Calculated properties

K2AgIn3Se6 in C2/c | BEEF-vdW | unit-cell parameter a: 12.008 Å | lattice parameter b: 11.987 Å | unit-cell parameter c: 21.881 Å | β: 98.30 degrees
O₅Sb₂ in C2/c | PBE | volume per atom: 12.1 Å³ per atom [measured: volume = 11.37 Å³/atom (diffraction)]
RbBiGeS4 in P21/c | HSE06 | volume per atom: 29.1 Å³ per atom [measured: volume = 27.41 Å³/atom (153 K, diffraction)]
pyrite FeS₂ in Pa-3 | LDA | volume per atom: 12.3 Å³ per atom [measured: volume = 13.24 Å³/atom (diffraction)]
Ba₄Ga₅LiSe₁₂ in P-42₁c, at the r2SCAN+rVV10 geometry | PBE0 | theoretical VBM–CBM gap: 3.60 eV
rutile-type F₂Mn | rVV10 | volume per atom: 13.3 Å³ per atom [measured: volume = 13.11 Å³/atom (diffraction)]
alpha-CNb₂ in Pnma | HSE06 | E_form: -0.66 eV atom⁻¹ [measured: CNb2 (β): formation enthalpy = -195 kJ/mol (298.15 K)]
BaZnOS in Cmcm | PBE | volume per atom: 20.0 Å³ per atom [measured: volume = 19.47 Å³/atom (240 K, diffraction)]